Formula, Space group, Case, observed, Method, Remark, Highest optical phonon frequency at Γ [1/cm]
Sn5GeSi3C, No. 8, -4.5% biaxial strain in the (001) plane, -, PBEsol, without LO-TO splitting, 562
Ta2ZrC, No. 65, "+2% biaxial strain in the (001) plane, other dimensions held", -, HISS, without LO-TO splitting, 758
Cu3Ti2Mg, No. 123, -, -, r²SCAN, without LO-TO splitting, 262
YZr2Al, P4/mmm, -, -, optPBE-vdW, without LO-TO splitting, 225
ZrIn2Cl6, No. 164, -, -, r2SCAN+rVV10, without LO-TO splitting, 333
Pb2Al2KCs, No. 99, -, -, HSE06, without LO-TO splitting, 250
Sb3GaSe2S2Te2, No. 8, -, -, rVV10, without LO-TO splitting, 250
GaCo3Sc2, No. 166, -, -, HSE03, without LO-TO splitting, 361
AgRbF2, No. 166, -, -, PBEsol, without LO-TO splitting, 485
Al2AgLiTe4, No. 82, -, -, HSEsol, without LO-TO splitting, 338
ZnSe, No. 136, -, "ZnSe (zincblende, F-43m): highest zone-centre phonon = 207 cm⁻¹ (Raman scattering)", r2SCAN+D3(BJ)-ATM, without LO-TO splitting, 234
LaZn2P2, I4/mmm, on the lattice of LaCu2P2, -, PBEsol, without LO-TO splitting, 307
PbMg2S3, No. 164, +1% biaxial strain in the (0001) plane, -, PBEsol, without LO-TO splitting, 337
MgPb4S5, No. 166, at 1 GPa, -, PET-MAD-S 1.6 (machine-learned potential), without LO-TO splitting, 308
PtLi2Rb2O4, No. 12, -, -, r²SCAN, without LO-TO splitting, 710
Ir5Mo, No. 65, at 8 GPa, -, PET-OMat-S (machine-learned potential), without LO-TO splitting, 239
Al6CuAg, No. 225, -, -, r²SCAN, without LO-TO splitting, 363
In2Zn3O6, No. 160, +3% biaxial strain in the (0001) plane, -, r²SCAN, without LO-TO splitting, 623
HfFe4Si3, No. 123, -1% biaxial strain in the (001) plane, -, PBEsol, without LO-TO splitting, 438
Hf5Ta2, No. 139, -, -, PBEsol, without LO-TO splitting, 159
NbSnS2Se2, P-6m2, at 1.5 GPa, -, HSE06+D3(BJ), without LO-TO splitting, 386
Nb5As2P3, No. 187, -, -, PET-OMat-S (machine-learned potential), without LO-TO splitting, 388
VNbN2, No. 26, -, -, SevenNet-0 (machine-learned potential), without LO-TO splitting, 523
Ag4SiGeO6, Cm, -, -, MACE-MPA-0 (machine-learned potential), without LO-TO splitting, 892
NiCoZn2, No. 12, -, -, r²SCAN, without LO-TO splitting, 277
Ru5Mo, No. 189, -, -, PBEsol, without LO-TO splitting, 244
AgSnSb, F-43m, +2.25% uniaxial strain along [001], -, PET-OMat-S+D3(BJ) (machine-learned potential), without LO-TO splitting, 117
Rb3SbSe4, I-43m, -, -, PBEsol, without LO-TO splitting, 237
AlIrF6, No. 148, -, -, HSE06, without LO-TO splitting, 686
SrBa3C8, No. 5, +3.6% shear strain between [100] and [010], -, PET-OMAD-S+D3(BJ) (machine-learned potential), without LO-TO splitting, 1870
InB3Sb2As2, No. 38, -3% biaxial strain in the (001) plane, -, HSE06, without LO-TO splitting, 649
LiHg2AlSe4, I-4, -, -, PET-MAD-S 1.6+D3(BJ) (machine-learned potential), without LO-TO splitting, 373